crystal; space group; case; functional; remark; result; lab value
InAlPSb; #25; -1% (001) biaxial strain; GGA-PBE; -; "cell parameter a 4.204 Å; b-axis length 4.272 Å; cell parameter along the c axis 6.133 Å; crystallographic density D_x 4.441 g/cm³; mean nearest-neighbor separation 2.538 Å; shortest Sb nearest-neighbour distance 2.647 Å"; -
Cd4V2O7; #64; -; r²SCAN; -; net magnetic moment μ 0.00 μ_B/atom; -
B2 NiAl; Pm-3m; +2.4% uniaxial strain along [001]; MACE-MPA-0 (machine-learned potential); -; "energy difference ΔE with respect to the unstrained lattice 1.673 meV atom⁻¹; longitudinal stress in uniaxial tension (+) or compression (−) 1.728 GPa"; -
Zn2SnSiO6; R3; -; rigid-ion Morse (force field); -; cell volume per atom 9.9 Å3/atom; -
Mn2PAs; #26; +0.75% (001) biaxial strain; GGA-PBE; -; "cell parameter a 3.329 Å; b-axis length 6.005 Å; cell parameter along the c axis 5.302 Å; crystallographic density D_x 6.760 g/cm³; mean nearest-neighbor separation 2.306 Å; shortest As nearest-neighbour distance 2.356 Å"; -
HfWSe5; #107; -; GGA-PBE; -; cell volume per atom 40.7 Å3/atom; -
α-Ga2O3; R-3c; -; GGA-PBE; -; "crystallographic density D_x 6.188 g/cm³; mean nearest-neighbor separation 1.952 Å; cell parameter a 5.058 Å; cell parameter along the c axis 13.62 Å; average distance from the Ga site to its 6 nearest neighbors 2.028 Å"; density = 6.44 g/cm³ (alpha), a = 4.982, c = 13.433 Å (powder)
bronze-phase TiO2; -; -; r²SCAN; -; cell volume per atom 12.0 Å3/atom; TiO2 (P42/mnm): volume = 10.39 Å³/atom (300 K, diffraction)
ScAlN2; #166; -; RPBE; doubtful: it includes the strain energy of another functional's geometry; formation enthalpy -1.30 eV atom⁻¹; -
Sc5InN6; #10; under uniaxial strain of -1% in the [010] direction; MACE-MPA-0 (machine-learned potential); -; cell volume per atom 11.6 Å3/atom; -
Sn3GeSi2N8; #6; -; MACE-MPA-0 (machine-learned potential); -; frequency of the lowest Γ-point optical mode (negative values denote imaginary frequencies) -69.81 1/cm; -
NiSnSe; #198; -; vdW-DF-cx; doubtful: it includes the strain energy of another functional's geometry; formation enthalpy -0.32 eV atom⁻¹; -
InGaPAs; R3m; -; GGA-PBE; without LO-TO splitting; highest phonon wavenumber at q = 0 (without LO–TO splitting) 308 1/cm; -
GaScO3; #167; -; MACE-MPA-0 (machine-learned potential); -; "C44 62.90 GPa; Voigt-Reuss-Hill Poisson ratio ν_VRH 0.292; isotropic aggregate V_P 7.029 km s⁻¹; aggregate shear-wave velocity V_S 3.810 km s⁻¹; Debye temperature from elastic constants 552.9 K"; -
tetragonal HfO2; -; -; PW91; -; calculated E_g 4.74 eV; HfO2 (phase not stated): band gap = 5.8 eV (approximate value)
In2AlP3; #156; constrained to the In2AlAs3 lattice; PET-OMAD-S (machine-learned potential); -; "C44 28.31 GPa; Voigt-Reuss-Hill Poisson ratio ν_VRH 0.194; isotropic aggregate V_P 4.783 km s⁻¹; aggregate shear-wave velocity V_S 2.948 km s⁻¹; Debye temperature from elastic constants 325.2 K"; -